First-principles data

MoSeTe [P-6m2, #187]; rSCAN; theoretical band gap: 0.56 eV
iron magnesium sulfide (FeMg3S8) [R-3, #148]; DFT-PBEsol; theoretical band gap: 0.20 eV
magnesium cadmium lead oxide (MgCdPb2O4) [Pm, #6]; HSE06@PBE; theoretical band gap: 2.91 eV
TiSiC2 [P6_3mc, #186], on the lattice of HfSiC2; DFT-PBE; theoretical band gap: 1.10 eV
lithium beryllium arsenide (LiBeAs) [P4/nmm, #129]; PBE0@PBE; theoretical band gap: 2.25 eV
sodalite-type magnesium oxide; PBE0; theoretical band gap: 5.16 eV [measured: MgO (Fm-3m): band gap 7.7 eV (approximate)]
intermetallic FeNi5 [P-3m1, #164], +1.2% uniaxial strain along [0001]; DFT-PBE; theoretical band gap: 0.00 eV
W2SSe3, sheet, +1.6% uniaxial strain in its plane, at right angles to a shortest lattice vector; TPSS; theoretical band gap: 1.60 eV
CuTaS3 [Pnma], +1% biaxial strain in the (001) plane; WC; theoretical band gap: 0.48 eV [measured: CuTaS3 (Pnma): optical gap 1.0 eV (roughly, at an unstated temperature, by diffuse reflectance, on a powder)]
ordered Cd0.5Zn0.5Se [P3m1, #156]; HSEsol; theoretical band gap: 1.66 eV [measured: Cd0.5Zn0.5Se (alloy, F-43m): band gap 2.1 eV (experimental value quoted from Adachi's 2009 compilation)]
ZrSi2N4 [Pm, #6], on the lattice of GeSi2N4; GFN1-xTB (tight binding); theoretical band gap: 0.88 eV
magnesium thiochromite [Fd-3m, #227], at 5 GPa; hybrid DFT (HSE06); theoretical band gap: 1.94 eV
indium aluminum nitride (InAl5N6) [P3m1, #156]; HSE06@PBE; theoretical band gap: 2.62 eV
Sc2SeTe2, sheet, +1% uniaxial strain in its plane, at right angles to a shortest lattice vector; DFT-PBEsol; theoretical band gap: 0.66 eV
boron nitride [F-43m, #216], +3% uniaxial strain along [111], other dimensions held; DFT (r2SCAN); theoretical band gap: 4.89 eV [measured: unstrained BN (zincblende, F-43m): band gap 6.4 eV (300 K, indirect)]
GeSb2SeTe3, sheet, +0.5% uniaxial strain along a shortest lattice vector; hybrid DFT (HSE06) (remark: doubtful: the k-points may have missed a band edge, or a crossing of bands); theoretical band gap: 0.45 eV
calcium lead tin oxide (CaPbSn2O6) [P4/mmm, #123]; hybrid DFT (HSE06); theoretical band gap: 2.90 eV
Eu3In2O5F2 [I4/mmm, #139]; DFT (r2SCAN); theoretical band gap: 0.00 eV
copper gold zinc germanide (CuAuZn2Ge2) [R3m, #160], -1% uniaxial strain along [0001]; optB88-vdW; theoretical band gap: 0.00 eV
rutile titanium dioxide; GLLB-SC; theoretical band gap: 3.73 eV [measured: band gap 3.1 eV (rutile, nominal reported gap)]
Ge4SnSiN8 [R3m, #160], +1% biaxial strain in the (0001) plane, other dimensions held; HSE06+D3(BJ); theoretical band gap: 2.74 eV
Si4Ge3C [P-43m, #215], +1% biaxial strain in the (111) plane; DFT-PBE; theoretical band gap: 0.00 eV
InAlAsSb [P3m1], on the lattice of GaAlAsSb; SCAN; theoretical band gap: 0.00 eV
Cd2SeTe [P3m1]; hybrid DFT (HSE06); theoretical band gap: 1.15 eV